First-principles data

HfV3S3Se5 in P3m1, on the lattice of HfSn3S3Se5 | HISS | largest spin moment on one atom 2.108 μB
AlInSc₂N₄ in #6 | HSE06 | theoretical band gap 2.90 eV
SrBa₃N₄Br₂ in #1 | PBEsol | lowest optical phonon at the zone centre (negative if imaginary) 62.90 cm⁻¹
WVSe₂Te₂ in #156 | r²SCAN | density of states within about 0.2 eV of the Fermi level 0.111 states/eV per atom | spin polarisation near the Fermi level 15.14 % | largest spin moment on one atom 1.129 μB
TaAlCa₂O₆ in #225 | GW (G0W0@r²SCAN) | theoretical smallest direct gap 5.779 eV
ordered NbAs₀.₁₂₅P₀.₈₇₅ in #35, +1.6% biaxial strain in the (010) plane | MS0 | volume 16.3 Å³ per atom
In₂AsAlSb₄ in #6 | r²SCAN | lowest optical phonon at the zone centre (negative if imaginary) 31.77 cm⁻¹
Cs2TlInO4 in P2/m | MACE-MPA-0 (machine-learned potential) | volume 18.4 Å³ per atom
Ag₂SrS₂ in #164 | r²SCAN | volume 22.3 Å³ per atom
lonsdaleite silicon, +3% biaxial strain in the (10-10) plane | GFN1-xTB (tight binding) | volume 23.0 Å³ per atom [experiment: unstrained Si (Fd-3m): volume = 20.02 Å³/atom (298 K, diffraction)]
WLaBaNaO₆ in #216 | LDA | theoretical smallest direct gap 2.553 eV
strontium hexafluorogermanate (SrGeF₆) in #225, -1.2% biaxial strain in the (111) plane | DD-r²SCANH+SOC | theoretical smallest direct gap 13.48 eV
Ca3PbF8 in Pm-3m, +1.6% biaxial strain in the (001) plane | r²SCAN | density 4.514 g/cm³ | mean distance to the nearest neighbour 2.407 Å | shortest distance from F to its first shell of neighbours 2.396 Å | longest distance from F to its first shell of neighbours 2.932 Å | strain normal to the (001) plane -1.064 %
LiSiNO in #59 | r²SCAN (remark: without LO-TO splitting) | highest zone-center phonon frequency 861 cm⁻¹
Cu₄Ca₂Se₃S in #8 | r²SCAN+rVV10 | mean electron effective mass 0.17 electron masses
Ge2Sn2TeSSe2 in Cm | HSE06 (remark: doubtful: it includes the strain energy of another functional's geometry) | energy of mixing from GeSnSSe and GeSnTeSe in the Cm structure 20.15 meV/atom